Calculated properties

## 4H-SiC, relaxed from P63mc polymorph 2
PET-OMAD-S (machine-learned potential) results
volume: 10.4 Å³/atom
experiment: SiC (R3m): volume 10.33 Å³/atom (diffraction)

## Ag₂Zn₅V [I4/mmm, No. 139]
PBEsol results
lowest optical phonon at the zone centre (negative if imaginary): 85.04 cm⁻¹

## TiCaN₂O₈ [P3̄, No. 147]
MACE-MPA-0 (machine-learned potential) results
lowest optical phonon at the zone centre (negative if imaginary): -83.03 cm⁻¹

## Ru2As3Bi [Pm]
LDA results
formation energy: -0.15 eV/atom

## SnCaAs₂O₈ [C2/m, No. 12]
r2SCAN results
volume: 13.6 Å³/atom

## Zr2Ru3Ni [R-3m]
HSE06 results
volume: 15.5 Å³/atom

## Au3In [Pmmn], +2.25% biaxial strain in the (001) plane
SOGGA results
remark: doubtful
energy relative to the unstrained cell: 6.959 meV/atom

## RuCaC [P4/nmm, No. 129], at 6 GPa
v2-sregTM results
theoretical band gap: 0.00 eV

## ZrSrSeO₆ [P312, No. 149]
HSE06 results
theoretical band gap: 3.92 eV

## Sn₂Ni [I4/mcm, No. 140]
PBEsol results
volume: 18.5 Å³/atom

## CuAgCdGeSe2Te2 [P1], +1% uniaxial strain along [010]
r2SCAN results
lattice constant a: 6.065 Å
lattice constant b: 6.167 Å
lattice constant c: 7.222 Å
density: 5.820 g/cm³
mean distance to the nearest neighbour: 2.513 Å
shortest distance from Ag to its first shell of neighbours: 2.624 Å

## In₂IrBa [Cmcm, No. 63], under biaxial strain of +1% in the (001) plane, other dimensions fixed
PBEsol results
density of states within about 0.2 eV of the Fermi level: 0.504 states/eV per atom
energy relative to the unstrained cell: 1.252 meV/atom
mean in-plane stress, positive in tension: 1.061 GPa